DFT results

- Co2BaO4 [P21/m]: r2SCAN+U volume 12 Å³/atom
- UMgPb2O6 [R3]: r2SCAN meta-GGA volume 14 Å³/atom
- VNb2N3 [P-62m]: r2SCAN meta-GGA volume 11 Å³/atom
- AlZnCuLu [F-43m]: r2SCAN meta-GGA volume 16 Å³/atom
- AlMoB MAB phase [Cmcm]: DFT (PBEsol) volume 11 Å³/atom [lab value: volume = 11.61 Å³/atom (diffraction)]
- Pb2CoTaO6 [C2/m]: r2SCAN+U volume 13 Å³/atom
- CdLi5O3 [P2/m]: HSE06 hybrid DFT volume 11 Å³/atom
- PbBeSiO4 [Cc]: r2SCAN meta-GGA volume 12 Å³/atom
- Cs2RbBiCl6 [R-3]: r2SCAN+rVV10 volume 36 Å³/atom
- PtSrBa [F-43m]: r2SCAN meta-GGA volume 36 Å³/atom
- K3LiTi2O6 [C2/m]: HSE06 hybrid DFT volume 12 Å³/atom
- Cu5Y2Sr2Si [R3m]: r2SCAN meta-GGA volume 23 Å³/atom
- K2GeO6H6 [R-3]: r2SCAN meta-GGA volume 10 Å³/atom
- AuLi5O4 [C2/m]: r2SCAN meta-GGA volume 10 Å³/atom
- Ti2CP [P63/mmc]: DFT (PBEsol) volume 12 Å³/atom
- Zr8P7 [Fm-3m]: r2SCAN meta-GGA volume 19 Å³/atom
- AsNS2F6 [C2/m]: optB86b-vdW volume 16 Å³/atom
- cubic double perovskite BiYBa2O6: r2SCAN meta-GGA volume 16 Å³/atom [lab value: volume = 15.73 Å³/atom (diffraction)]
- MoTi2 [P-3m1]: r2SCAN meta-GGA volume 16 Å³/atom
- Zn2LaKO4 [P-3m1]: r2SCAN meta-GGA volume 15 Å³/atom
- Ir5NiHf2 [P4/mmm]: r2SCAN meta-GGA volume 15 Å³/atom
- ordered SrMg1.5Hg0.5 [R-3m]: r2SCAN meta-GGA volume 29 Å³/atom
- Pd6Ca4Ge7 [Im-3m]: r2SCAN meta-GGA volume 19 Å³/atom
- Pb3O4BF [Pbcm]: r2SCAN+rVV10 volume 16 Å³/atom
- HgLi2GeSe4 [I-42m]: HSE06 hybrid DFT volume 25 Å³/atom
- BaRb4Sb2 [R-3m]: r2SCAN+rVV10 volume 44 Å³/atom
- TlNa3F6 [P-31c]: r2SCAN meta-GGA volume 15 Å³/atom
- KTaB2O6 [R-3]: HSE06 hybrid DFT volume 13 Å³/atom
- SnNi4ScH [F-43m]: r2SCAN meta-GGA volume 12 Å³/atom
- SnZrTe [P4/nmm]: r2SCAN+rVV10 volume 24 Å³/atom
- Mo4TaTi2 [R-3m]: DFT (PBEsol) volume 16 Å³/atom
- beryllium bromide [P42/nmc]: rev-vdW-DF2 volume 24 Å³/atom [lab value: BeBr2 (Ibam): volume = 26.77 Å³/atom (diffraction)]